DFT-PBE predicts that BeFe (No. 123) has a maximum local magnetic moment of 1.71 μB, a saturation magnetization of 1.07 T, an unsigned degree of spin polarisation at E_F of 77 % and a lowest energy among non-FM spin configurations, referenced to FM of 4 meV per magnetic atom.
DFT (r2SCAN) predicts that tetragonal VPbO3 has a theoretical density of 7.44 g/cm³, an energy relative to competing phases of 24 meV per atom and a cohesive energy per atom of 5.33 eV/atom.
DFT (r2SCAN) predicts that CuAgTl2F6 (No. 225) has an atomic volume of 15 A^3/atom.
r2SCAN+rVV10 predicts that La4Sb3O4 (Amm2) has a calculated bandgap energy of 0.0 eV.
DFT (r2SCAN) predicts that IrS2 (Pnma) has a calculated bandgap energy of 0.6 eV. As measured, it has an optical gap of 0.9 eV (298 K).
r2SCAN+U gives K2MnO4 (C2/m) a theoretical density of 2.83 g/cm³ and an energy relative to competing phases of 12 meV per atom. In the lab, K2MnO4 (Pnma) shows a density of 2.8 g/cm³ (296 K).
DFT (r2SCAN) predicts that NaCaBr3 (R-3) has a r2SCAN-calculated ε_inf of 2.86.
r2SCAN+rVV10 predicts that Hg2AsCl2 (No. 12) has an atomic volume of 25 A^3/atom.
DFT (r2SCAN) gives Ga2CoMn5 (No. 122) a magnetization M of 0.3 μ_B/atom.
DFT-PBE predicts that CsAs4F13 (No. 82) has a magnetization M of 0.0 μ_B/atom.
DFT (r2SCAN) gives In2MgTeSe3 (No. 160) an enthalpy of formation of -0.8 eV/atom.
DFT (r2SCAN) predicts that Al3La2I15 (No. 155) has a theoretical density of 2.66 g/cm³, an energy relative to competing phases of 18 meV per atom and a cohesive energy per atom of 3.04 eV/atom.
r2SCAN+rVV10 predicts that CrBe2O4H (No. 166) has an enthalpy of formation of -2.5 eV/atom.
r2SCAN+rVV10 gives Ag2TlPS4 (No. 121) a theoretical density of 5.43 g/cm³, an energy relative to competing phases of -9 meV per atom and a cohesive energy per atom of 3.42 eV/atom.
PBEsol+DMFT at 600 K with a fixed double counting, paramagnetic predicts that Co2Fe3Y (No. 65) (double counting: fixed, kelvin: 600) has a DMFT-calculated electronic gap of the paramagnet of 0.0 eV, a max. long-lived local moment m_z (DMFT, PM phase) of 1.9 μB and a max. local √⟨m_z²⟩ (DMFT) of 2.38 μB.
DFT-PBE predicts that TlCs2Br3 (No. 164) has a theoretical density of 5.00 g/cm³, an energy relative to competing phases of 57 meV per atom and a cohesive energy per atom of 2.71 eV/atom.
DFT-PBE gives Li2AgPb (F-43m) an enthalpy of formation of -0.3 eV/atom.
DFT (r2SCAN) predicts that Fe17Lu2 (No. 166) has a magnetization M of 2.3 μ_B/atom. Experimentally, Fe17Lu2 (P63/mmc) has a saturation moment per atom of 1.92 μB (mean moment per Fe atom).
HSEsol gives ZrAg4S4 (No. 121) a calculated bandgap energy of 2.2 eV.
hybrid DFT (HSE06) predicts that Sb2O2S (No. 9) has a calculated bandgap energy of 3.2 eV.
DFT (r2SCAN) gives MoWO4 (No. 2) an enthalpy of formation of -2.1 eV/atom.
DFT-PBE predicts that ScCo2 (P63/mmc) has an enthalpy of formation of -0.3 eV/atom. When ScCo2 (Fd-3m) is measured, the formation enthalpy is -97.49 kJ/mol (powder, direct synthesis calorimetry).
DFT (r2SCAN) predicts that CuGdOSe (No. 129) has a theoretical density of 7.85 g/cm³, an energy relative to competing phases of -3 meV per atom and a cohesive energy per atom of 5.47 eV/atom.
r2SCAN+U gives La2Co2O5 (Pnma) a magnetization M of 0.0 μ_B/atom.